Computed values

Within r2SCAN, a (10-10)-oriented surface of IrTiSc (space group P-62m, No. 189) (film thickness 3.8 Å) is found to have a vacuum work function of 2.98 eV.

A (101)-oriented surface of Zn3AuIr2 (space group P4/mmm, No. 123) (film thickness 11.6 Å) was studied in r2SCAN+SOC, where its vacuum work function equals 4.39 eV.

A (110)-oriented surface of Pt (space group I4/mmm, No. 139) (film thickness 11.9 Å) was studied in r2SCAN, where its vacuum work function equals 5.61 eV. In the lab, Pt (Fm-3m) shows a work function of 5.4 eV ((110) face).

A (110) surface slab of Cu2PdSc2 (thickness t ≈ 12 Å (ordered-cell indices), Ni substitution at the outermost Cu sites) was studied in HSE12, where its vacuum work function equals 3.45 eV.

The (110) surface of ScIrBi (space group F-43m) (4.5 Å film) was studied in r2SCAN, where its vacuum work function equals 3.92 eV.

Within HSE06, a (001)-oriented surface of In2NiY (space group Cmcm, No. 63) (film thickness 3.6 Å) is found to have a vacuum work function of 3.80 eV.

A (010)-oriented surface of Bi2Mn2Ca (space group P2_1/m, No. 11) (film thickness 6.1 Å) was studied in r2SCAN (remark: not the ground state), where its vacuum work function equals 3.38 eV.

A (11-20)-oriented surface of GaAuCr4C2 (space group P-6m2, No. 187) (film thickness 5.7 Å) was studied in PBEsol, where its vacuum work function equals 4.41 eV.